Volume, by material and method

Cs2CaAg2(SCN)6·2H2O (P21/c): calculated: r2SCAN+rVV10 19.13 Å³/atom | experiment: 20.02 Å³/atom (293 K, diffraction)
Re2O4Cl5 (P1): calculated: rev-vdW-DF2 21.83 Å³/atom; r2SCAN+rVV10 21.3 Å³/atom | experiment: 22.82 Å³/atom (diffraction)
B2 LaMg: calculated: PBE0 31.51 Å³/atom; PBE 31.17 Å³/atom; LDA 28.76 Å³/atom; PBEsol 29.84 Å³/atom; HSE06 31.55 Å³/atom | experiment: 31.05 Å³/atom (diffraction); 31.17 Å³/atom (diffraction)
BaNd2BeO5 (P21/c): calculated: r²SCAN 13.48 Å³/atom | experiment: 13.39 Å³/atom (diffraction)
C2H16N2Na4O16P4Zn (P-1): calculated: r2SCAN+rVV10 9.1 Å³/atom | experiment: 9.41 Å³/atom (diffraction)
La3Ta2N6 (I4/mmm): calculated: PBE 15.32 Å³/atom; PET-MAD-S 1.6 (machine-learned potential) 15.17 Å³/atom; optB86b-vdW 15.08 Å³/atom; PBEsol 14.85 Å³/atom; r²SCAN 15.19 Å³/atom | experiment: 15.38 Å³/atom (293 K, diffraction)
Yb(H2PO2)3 (C2/m): calculated: r2SCAN+rVV10 12.14 Å³/atom | experiment: 12.82 Å³/atom (293 K, diffraction)
C18H12N2O4 (P-1): calculated: r2SCAN+rVV10 10.06 Å³/atom | experiment: 10.91 Å³/atom (295 K, diffraction)
C40 TaGe2 (P6422): calculated: r²SCAN 16.03 Å³/atom; LDA 15.47 Å³/atom; OFR2 15.85 Å³/atom; HSE06 15.96 Å³/atom; mBEEF 15.54 Å³/atom | experiment: 15.79 Å³/atom (diffraction)
KVTeO5 (P21/c): calculated: r²SCAN 15.39 Å³/atom; r2SCAN+rVV10 14.84 Å³/atom | experiment: 15.41 Å³/atom (293 K, diffraction)
Li8PbO6 (R-3): calculated: HSE06 9.09 Å³/atom; r²SCAN 9.17 Å³/atom; LDA 9.051 Å³/atom; PBE 9.53 Å³/atom; PBEsol 9.224 Å³/atom | experiment: 9.24 Å³/atom (diffraction)
C4H4CdN6S4 (C2/c): calculated: r2SCAN+rVV10 13.51 Å³/atom | experiment: 13.90 Å³/atom (293 K, diffraction)